* monoclinic AgBrCl (space group P21/m), +2% [010] uniaxial strain: HSE06+D3(BJ) density of states within about 0.2 eV of the Fermi energy 0.531 states/eV per atom, strain energy E_s 1.377 meV atom⁻¹, σ (uniaxial, tension positive) 0.844 GPa
* trigonal TaMoSSe3 (space group P3m1): r²SCAN+D3(BJ) density of states within about 0.2 eV of the Fermi energy 0.428 states/eV per atom
* trigonal CuPd (space group P3m1), in the RhPd lattice: DFT-LDA density of states within about 0.2 eV of the Fermi energy 0.594 states/eV per atom, Fermi-surface average of v_F 5.427 10⁵ m/s
* tetragonal CaCrMnP2 (space group I-4m2): PBEsol+SOC density of states within about 0.2 eV of the Fermi energy 0.575 states/eV per atom, maximum atom-resolved spin moment 1.672 μB, maximum magnitude of the site-projected orbital moment 0.023 μB
* Ti4Zn (space group I4/mmm), +1.2% biaxial strain in the (100) plane: r²SCAN+D3(BJ)-ATM density of states within about 0.2 eV of the Fermi energy 1.197 states/eV per atom, strain energy E_s 2.726 meV atom⁻¹, average in-plane stress (σ_xx + σ_yy)/2 (tensile > 0) 2.368 GPa
* cubic La4O (space group Pm-3m), -0.8% (110) biaxial strain: r²SCAN+D4 density of states within about 0.2 eV of the Fermi energy 1.048 states/eV per atom, strain energy E_s 1.100 meV atom⁻¹, average in-plane stress (σ_xx + σ_yy)/2 (tensile > 0) -0.802 GPa
* tetragonal Zn2PSe4 (space group I-42m): r²SCAN density of states within about 0.2 eV of the Fermi energy 0.429 states/eV per atom
* Pt7Cu (space group Fm-3m): WC (remark: doubtful) density of states within about 0.2 eV of the Fermi energy 1.273 states/eV per atom
* cubic Fe3Si (space group Fm-3m), -0.8% [001] uniaxial strain: HISS density of states within about 0.2 eV of the Fermi energy 0.239 states/eV per atom, spin polarization ratio near the Fermi energy -10.55 %, maximum atom-resolved spin moment 2.988 μB; vs experiment: unstrained Fe3Si (Fm-3m): ordered moment 2.4 μB (for Fe)
* cubic ScNi (space group Pm-3m): HISS density of states within about 0.2 eV of the Fermi energy 0.453 states/eV per atom, Fermi-surface average of v_F 8.917 10⁵ m/s
* tetragonal MgSn8 (space group I4/mmm), in the MgIn8 lattice: DFT-LDA (remark: doubtful) density of states within about 0.2 eV of the Fermi energy 0.517 states/eV per atom
* Zr2MoAu (space group Fm-3m), on the lattice of Ti2MoAu: r²SCAN-L density of states within about 0.2 eV of the Fermi energy 0.682 states/eV per atom, Fermi-surface average of v_F 4.600 10⁵ m/s